## monoclinic AlGa3N6Sc2 in Cm, monoclinic
GGA-PBE results
unit-cell parameter a: 9.447 Å
lattice constant b: 4.345 Å
unit-cell parameter c: 6.346 Å
theoretical density: 5.299 g/cm3
avg. NN distance rNN: 2.008 Å
conventional unit cell angle β: 99.42 deg

## rhombohedral HKO6Ta2 in R3, rhombohedral
PBE0@PBE results
computed electronic band gap: 6.21 eV

## AlSb, atomically thin sheet
HSE06@PBE results
computed lowest direct band-gap energy E_dir: 2.283 eV

## P4S5 in P21/m
r2SCAN+D3(BJ) results
average volume per atom: 22.7 Å^3/atom
expt.: volume = 23.20 Å³/atom (diffraction)

## Ni2Ag2F7 in C2/m
PBE+U results
largest atomic spin magnetic moment: 1.840 μB

## AlB7P8 in Imm2
SevenNet-l3i5 (machine-learned potential) results
remark: doubtful: it includes the strain energy of another functional's geometry
enthalpy of formation: 0.15 eV atom⁻¹

## trigonal MoS3SeTi in P3m1, trigonal
LDA results
near-Fermi-level density of states (DOS, window half-width ≈ 0.4 eV): 0.302 states/eV per atom

## orthorhombic NaNbO3 in Amm2, orthorhombic
LDA results
one-third of the trace of the high-frequency dielectric tensor: 5.349